CsPbI3 (Pnma): calculated and measured properties

Formation energy
- calculated, HSE06+D3: -1.152 eV/atom
- calculated, PET-OMAD-S+D3(BJ) (machine-learned potential): -1.34 eV/atom
- calculated, PW91: -1.374 eV/atom
- calculated, DFT-LDA: -1.337 eV/atom
- experiment: -538.9 kJ/mol, or -1.117 eV/atom (formation enthalpy, solution calorimetry in DMSO)

Volume
- calculated, PW91: 47.32 Å³/atom
- calculated, HSE06+D3: 42.7 Å³/atom
- calculated, PET-OMAD-S+D3(BJ) (machine-learned potential): 40.18 Å³/atom
- calculated, DFT-LDA: 41.19 Å³/atom
- experiment: 44.51 Å³/atom (295 K, diffraction)